Calculated properties

With PBE+D3(BJ), we obtain for wurtzite mercury sulfide a volume of 26.0 Å³/atom. When HgS (F-43m) is measured, the volume is 25.05 Å³/atom (diffraction).
With PBEsol, we obtain for LiAlO2 (lithium aluminum oxide) (P41212, No. 92) ((001)-plane biaxial strain: -1.6%) a volume of 10.3 Å³/atom. Experiment gives unstrained LiAlO2 (P41212) a volume of 10.52 Å³/atom (diffraction).
With GFN1-xTB (tight binding), we obtain for PbSe (lead selenide) (Fm-3m, No. 225) (P = 4 GPa) a volume of 25.0 Å³/atom. When PbSe (Fm-3m) at ambient pressure is measured, the volume is 28.45 Å³/atom (120 K, diffraction).
With GFN1-xTB (tight binding), we obtain for Al4AsP3 (P-43m) a volume of 21.4 Å³/atom.
Calculations on HfZrTi2Se8 (Pm) with PBE yield a volume of 22.3 Å³/atom.
With PBEsol, we obtain for NaSbO3 (sodium antimonate) (R3c, No. 161) a volume of 12.3 Å³/atom. Experiment gives NaSbO3 (R-3) a volume of 12.92 Å³/atom (diffraction).
With SevenNet-0 (machine-learned potential), we obtain for SrBiO2I (Cmcm, No. 63) ((010)-plane biaxial strain: +1%) a volume of 24.4 Å³/atom. In the lab, unstrained SrBiO2I (Cmcm) shows a volume of 22.80 Å³/atom (diffraction).
With r2SCAN+rVV10, we obtain for cubic RbCdCl3 (Pm-3m) a volume of 27.8 Å³/atom. When RbCdCl3 (Pnma) is measured, the volume is 26.90 Å³/atom (diffraction).
With PET-OMat-S (machine-learned potential), we obtain for intermetallic Ba2AgAuBi2 (P-6m2, No. 187) (-3% uniaxial strain parallel to [0001]) a volume of 33.5 Å³/atom.
With PBE, we obtain for tantalum molybdenum chromium nitride (Ta3Mo2CrN6) (C2/m, No. 12) ((001)-plane biaxial strain: -0.75%) a volume of 10.1 Å³/atom.
With PET-OMat-S (machine-learned potential), we obtain for LiInSe2 (lithium indium selenide) (R-3m, No. 166) a volume of 22.2 Å³/atom.
Calculations on ordered Ge0.375Si0.625 (Amm2, No. 38) ((001)-plane biaxial strain: +4.5%) with LAK yield a volume of 23.0 Å³/atom.